Compound	Symmetry	System	Method	Remark	Result	experiment
MgLaCu2	Fm-3m	+1.2% biaxial strain in the (111) plane	PET-OMAD-S (machine-learned potential)	without LO-TO splitting	highest-frequency Γ mode without LO–TO splitting 211 cm^-1	-
tetragonal Cu1 In4 Pd1	P4/mmm	-	PBEsol	-	out-of-plane (c-axis) ρλ product 11.63 10⁻¹⁶ Ω m²; Poisson's ratio νH in the Hill approximation 0.333; polycrystalline longitudinal elastic wave velocity vl 3.822 km s⁻¹; polycrystalline transverse sound velocity 1.914 km s⁻¹; Debye temperature from elastic constants 232.0 K	-
trigonal ordered W0.25Mo0.75S1.5Te0.5	P3m1	(0001) in-plane biaxial strain of +2.4%	r²SCAN+rVV10	-	elastic strain energy 17.08 meV atom⁻¹; mean in-plane stress (negative in compression) 5.535 GPa	-
monoclinic ordered Ta5Mo0.5W0.5	C2/m	(001) in-plane biaxial strain of -1.5%	PET-MAD-S 1.6 (machine-learned potential)	-	lowest zone-center optical phonon frequency (negative if imaginary) 71.31 cm^-1	-
monoclinic Ag1 Au1 K2 S2	C2/m	-	HSE06	-	calculated Eg 2.35 eV	-
orthorhombic Ag1 Pt1 Ti4	Cmmm	-	SevenNet-0 (machine-learned potential)	without LO-TO splitting	highest-frequency Γ mode without LO–TO splitting 248 cm^-1	-
Zn2Ga2Sn2Sb5As	C2	-	PET-OMat-S (machine-learned potential)	-	formation energy -0.07 eV atom⁻¹	-
rhombohedral ordered Sr0.5Ca0.5S	R-3m	-	SCAN+rVV10	-	calculated Eg 2.79 eV	-
tetragonal Al1 Au1 Nb1	I4mm	-	PBEsol	-	electrical resistivity at 300 K 45.0 μΩ cm	-
tetragonal B2 Ti2 Zr1	I4/mmm	-	r²SCAN	-	density of states N(E) averaged over approximately EF ± 0.2 eV 0.886 states/eV per atom; intraband plasma frequency ωp (isotropic average) 5.093 eV; in-plane Drude plasma frequency 5.035 eV; bare c-axis plasma frequency ωp,c 5.206 eV; orientation-averaged ρλ product 7.992 10⁻¹⁶ Ω m²; resistivity–mean free path product in the basal plane 8.013 10⁻¹⁶ Ω m²	-
rhombohedral ordered AlP0.5As0.25Sb0.25	R3m	-	PBEsol	-	mean atomic volume 23.0 Å³ per atom	-
LuWO4	P2/c	+1.6% biaxial strain in the (010) plane	HSE06	-	calculated Eg 0.00 eV	-
monoclinic Mo5 Ti1	P2/m	-	HSE03	-	density of states N(E) averaged over approximately EF ± 0.4 eV 0.427 states/eV per atom	-
hexagonal Hf1 Te1	P-6m2	external pressure of 2 GPa	rev-vdW-DF2	-	density of states N(E) averaged over approximately EF ± 0.2 eV 0.125 states/eV per atom	-
tetragonal Br1 Cd1 F2 Rb1	P4mm	-	DD-RSH-CAM	-	calculated Eg 6.55 eV	-
orthorhombic Al5 Mo1 Ti2	Pmmm	-	MS-PBEl	-	density of states N(E) averaged over approximately EF ± 0.2 eV 0.583 states/eV per atom	-
orthorhombic Al1 Pt4 Ti1	Cmmm	-	r²SCAN	-	lowest zone-center optical phonon frequency (negative if imaginary) 61.63 cm^-1	-
tetragonal Ag2 Cd1 Sc1	P4mm	-	TM	-	formation energy -0.15 eV atom⁻¹	-
orthorhombic ordered TiSi0.5Ge0.5	Cmmm	-	SevenNet-l3i5 (machine-learned potential)	doubtful: it relaxed to a cell whose proportions differ from the given one's by over 8%	formation energy -0.53 eV atom⁻¹	-
Nb3RuN4	P-3m1	-	PBEsol	-	electrical resistivity at 300 K 74.9 μΩ cm	-
orthorhombic Cs1 H1 O1	Cmc21	(001) in-plane biaxial strain of -1.5%	HSE06	without LO-TO splitting	highest-frequency Γ mode without LO–TO splitting 3730 cm^-1	-
orthorhombic Fe1 Nb1 Ta1	Imma	-	HISS	-	density of states N(E) averaged over approximately EF ± 0.2 eV 0.440 states/eV per atom	-
MgNbI4	R-3m	-	LDA	-	calculated Eg 0.00 eV	-
cubic O3 Pb1 Si1	Pm-3m	-	HSE06	-	mean atomic volume 10.1 Å³ per atom	O3 Pb1 Si1 (P2/c): volume 14.79 Å³/atom (diffraction)
monoclinic Ca2 O4 Si1	P21/m	-	MACE-MPA-0 (machine-learned potential)	-	B0 98 GPa	Ca2 O4 Si1 (P21/c): bulk modulus 103 GPa (powder)
cubic ordered Ge0.125Si0.875	P-43m	uniaxial strain ∥ [111]: +1.2%	B1WC	-	calculated Eg 1.02 eV	-
Li5PS	P4/mmm	-	r²SCAN	-	low-frequency dielectric constant 15.0	-
cubic Co3 S4 Ta1	P-43m	-	PBEsol+SOC	not the ground state	density of states N(E) averaged over approximately EF ± 0.2 eV 0.767 states/eV per atom; maximum local spin moment 1.806 μB; maximum absolute m_orb over all atomic sites 0.136 μB	-
rhombohedral C1 Hf2 Mg1	R-3m	-	PET-OMAD-S (machine-learned potential)	-	elastic constant C44 41.53 GPa; Poisson's ratio νH in the Hill approximation 0.234; polycrystalline longitudinal elastic wave velocity vl 4.276 km s⁻¹; polycrystalline transverse sound velocity 2.519 km s⁻¹; Debye temperature from elastic constants 319.0 K	-
tetragonal Co2 Pd1 Pt1 Si2	P4mm	uniaxial strain ∥ [110]: +0.75%	HSE06	-	calculated Eg 0.00 eV	-
cubic Cs2 F6 Pt1	Fm-3m	-	SCAN	-	calculated Eg 3.49 eV	-
rhombohedral ordered Rb0.5K0.5H	R3m	-	DD-r²SCANH	-	calculated lowest direct bandgap 5.998 eV	-